{"formula": "AuCu3-type Sn₃La", "xc": "r²SCAN", "volume [Å³/atom]": 27.7, "experimental value": "volume = 27.34 Å³/atom (diffraction)"}
{"formula": "ZnBi₈La₈Ca₇Ba₈O₄₈", "sg": "C2/m", "xc": "r2SCANh", "volume [Å³/atom]": 15.2}
{"formula": "Al₈Li₃₁K₈O₃₂", "sg": "P1", "xc": "r²SCAN", "volume [Å³/atom]": 11.1}
{"formula": "Cd₅TeSe₄", "sg": "R3m", "xc": "r2SCAN+rVV10", "volume [Å³/atom]": 29.6}
{"formula": "GaGeTe", "sg": "R3̄m", "xc": "optB86b-vdW", "volume [Å³/atom]": 28.1}
{"formula": "Zn₂HgS₃", "sg": "Fdd2", "xc": "r²SCAN", "volume [Å³/atom]": 21.5}
{"formula": "Sr₂AsBr", "sg": "R3̄m", "xc": "r2SCANh", "volume [Å³/atom]": 33.2}
{"formula": "ZrSe3", "sg": "P21/m", "xc": "r2SCAN+D4", "volume [Å³/atom]": 24.4, "experimental value": "volume = 23.89 Å³/atom (diffraction)"}
{"formula": "ZnHgMg₂Se₄", "sg": "I4̄2m", "xc": "r²SCAN", "volume [Å³/atom]": 26.1}
{"formula": "Sc₂₀Si₄CS₁₆", "sg": "P4̄", "case": "NSP calculation", "xc": "r²SCAN", "volume [Å³/atom]": 18.3}
{"formula": "Cu₃AsSe₃S", "sg": "Cm", "xc": "r²SCAN", "volume [Å³/atom]": 20.5}
{"formula": "monoclinic TiBa₂O₄", "xc": "HSE", "volume [Å³/atom]": 17.8, "experimental value": "volume = 17.61 Å³/atom (diffraction)"}
{"formula": "SnHgTl₂Se₄", "sg": "I4̄2m", "xc": "r²SCAN", "volume [Å³/atom]": 29.0}
{"formula": "TiV2Mo", "sg": "Immm", "xc": "r²SCAN", "volume [Å³/atom]": 14.8}
{"formula": "Ta₂YN₄", "sg": "Pnma", "xc": "r²SCAN", "volume [Å³/atom]": 11.7}
{"formula": "RhZr₁₅Si₁₆", "sg": "C2", "xc": "r²SCAN", "volume [Å³/atom]": 17.4}
{"formula": "AlFeHf", "sg": "Amm2", "xc": "r²SCAN", "volume [Å³/atom]": 15.7}
{"formula": "InCl3", "sg": "Cmcm", "xc": "r²SCAN", "volume [Å³/atom]": 29.7}
{"formula": "Ga₃CuAs₂Se₂", "sg": "P4̄m2", "xc": "HSE06+D3", "volume [Å³/atom]": 21.6}
{"formula": "MgIr6Al5", "sg": "Immm", "xc": "r²SCAN", "volume [Å³/atom]": 13.5}
{"formula": "AlTaB₄", "sg": "P6/mmm", "xc": "r²SCAN", "volume [Å³/atom]": 8.8}
{"formula": "Nb₁₈Ti₅NiO₃₆", "sg": "P3", "xc": "r2SCAN+U", "volume [Å³/atom]": 13.1}
{"formula": "Ni₄Co₃Hf₂", "sg": "C2/m", "xc": "r²SCAN", "volume [Å³/atom]": 12.5}
{"formula": "Rh2In5", "sg": "C2/m", "xc": "r²SCAN", "volume [Å³/atom]": 20.3}
{"formula": "IrScSi₂", "sg": "Pnma", "xc": "r²SCAN", "volume [Å³/atom]": 15.2}
{"formula": "BiYBa₂O₆", "sg": "R3̄", "xc": "r²SCAN", "volume [Å³/atom]": 15.9, "experimental value": "BiYBa2O6 (Fm-3m): volume = 15.73 Å³/atom (diffraction)"}
{"formula": "Ce2Co12Si7", "sg": "P-6", "xc": "r²SCAN", "volume [Å³/atom]": 12.6}
{"formula": "Mg₂SrN₂", "sg": "P3̄m1", "xc": "r2SCAN+rVV10", "volume [Å³/atom]": 14.2}
{"formula": "Ga₂Fe₂Y₂C", "sg": "C2/m", "xc": "GGA-PBEsol", "volume [Å³/atom]": 15.9}
{"formula": "hexagonal ZrO", "xc": "GGA-PBEsol", "volume [Å³/atom]": 12.6, "experimental value": "ZrO (Fm-3m): volume = 12.33 Å³/atom (diffraction)"}
{"formula": "Mo₂TaO₈", "sg": "Cm", "xc": "r2SCAN+U", "volume [Å³/atom]": 16.1}
{"formula": "Zr3SnMo8O32", "sg": "C2", "xc": "r2SCANh", "volume [Å³/atom]": 12.9}